crystal  space group  theory  result  experiment
Al2Si2O5(OH)4  P1  HSE06  calculated minimum direct energy gap 7.17 eV  -
K3AgCl4  Pmm2  r2SCAN  calculated minimum direct energy gap 3.47 eV  -
Li2Si3O7  Aem2  HSE06  calculated minimum direct energy gap 7.30 eV  -
Hg2Te3O8  C2/c  HSE06  calculated minimum direct energy gap 3.47 eV; theoretical density 6.33 g/cm^3  -
ordered AuBr0.5Cl0.5  Pmmn  HSE06  calculated minimum direct energy gap 3.31 eV  -
Tl2PbZrS4  C2/c  HSE06  calculated minimum direct energy gap 2.36 eV  -
orthorhombic GeS  Pnma  HSE06  calculated minimum direct energy gap 1.70 eV  smallest direct gap 1.6 eV (single crystal, room-temperature absorption)
2H-WTe2  P63/mmc  HSE06  calculated minimum direct energy gap 1.36 eV  -
RbK2Au3As2  R-3m  HSE06  calculated minimum direct energy gap 1.44 eV  -
LiRhSe2  R-3m  HSE06  calculated minimum direct energy gap 1.80 eV  -
AgP8I  Pm  HSE06  calculated minimum direct energy gap 1.15 eV; calculated Eg (with SOC) 1.13 eV  -
AgPO3  P2_1/c  HSE06  calculated minimum direct energy gap 3.53 eV  -
Bi2Mn2Te5  P-3m1  HSE06  calculated minimum direct energy gap 1.43 eV  -
rhombohedral Sb2Se3  R-3m  HSE06  calculated minimum direct energy gap 0.32 eV  Sb2Se3 (orthorhombic, Pnma): smallest direct gap 1.17 eV (298 K)
Li2TlSb  Fm-3m  HSE06  calculated minimum direct energy gap 0.51 eV  -
Li4TiO4  Cmcm  HSE06  calculated minimum direct energy gap 6.53 eV  -
Li2Be2SiTe5  Imm2  HSE06  calculated minimum direct energy gap 1.09 eV  -
K2AuP  Cmcm  HSE06  calculated minimum direct energy gap 1.49 eV  -
CsRbCu2Se2  P2_1/m  HSE06  calculated minimum direct energy gap 2.58 eV  -
cubic perovskite CsCdBr3  -  HSE06  calculated minimum direct energy gap 2.33 eV  CsCdBr3 (P63/mmc): optical gap 4.1 eV (experimental value quoted from earlier work)
Be4WO7  F-43m  HSE06  calculated minimum direct energy gap 4.23 eV; theoretical density 5.07 g/cm^3; decomposition energy (negative if stable) 42 meV atom⁻¹  -
La2(CN2)F4  R-3m  HSE06  calculated minimum direct energy gap 4.93 eV  -
MgAl2Se4 spinel  -  HSE06  calculated minimum direct energy gap 2.68 eV; theoretical density 4.22 g/cm^3; decomposition energy (negative if stable) 39 meV atom⁻¹  -
ordered SnTe0.25Se0.75  Pm  vdW-DF3-opt2  calculated minimum direct energy gap 0.70 eV  -
NaAsS2  C2/c  HSE06  calculated minimum direct energy gap 2.21 eV  NaAsS2 (P21/c): band gap 2.23 eV
Hg2MoO4·H2O  C2/c  HSE06  calculated minimum direct energy gap 3.71 eV  -
CuHgSI  Pmc2_1  HSE06  calculated minimum direct energy gap 1.65 eV  -
CdZnGe2O6  Pbca  r2SCAN  calculated minimum direct energy gap 2.36 eV  -
orthorhombic CaPbO3  -  HSE06  calculated minimum direct energy gap 1.71 eV; calculated Eg (with SOC) 1.70 eV  -
Hg3TiMoO2F8  P2_1  HSE06  calculated minimum direct energy gap 3.31 eV  -
KGaS2  R-3m  HSE06  calculated minimum direct energy gap 2.90 eV  -
Li2CeP2  P-3m1  HSE06  calculated minimum direct energy gap 1.81 eV  -